Calculated properties

HSEsol run on HfTiS4 (space group P2/m), sheet, 2 layers (remark: doubtful: the step to a band edge, which was taken from another method's bands, may not hold here) finished: computed bandgap = 1.0 eV
HSE03 run on antimony selenide (space group Pnma, orthorhombic), sheet, 2 layers finished: computed bandgap = 1.1 eV; vs measured: bulk Sb2Se3 (orthorhombic, Pnma): band gap 1.2 eV (0 K, approximate)
HSE06@PBE run on Ga6P3Sb2As (space group C2, monoclinic) finished: computed bandgap = 1.1 eV
HSE06@PBE run on chalcopyrite-type zinc tin phosphide (110), 7.9 Å film finished: computed bandgap = 1.3 eV; vs measured: bulk ZnSnP2 (chalcopyrite, I-42d): band gap 1.64 eV (photoelectrochemical measurement)
HSE06+D3(BJ) run on calcium magnesium hydride (CaMgH4) (space group P2_1/m, monoclinic), (100) slab, 17.3 Å film finished: computed bandgap = 3.6 eV
WC run on ZrSnS2Se2, sheet finished: computed bandgap = 0.0 eV
PBEsol run on intermetallic Li2Pt (11-20) (space group P6/mmm, hexagonal), 12.5 Å film finished: computed bandgap = 0.0 eV
PBEsol run on ZrO2 (space group P42/nmc) finished: computed bandgap = 4.0 eV; vs measured: band gap 5.8 eV (tetragonal)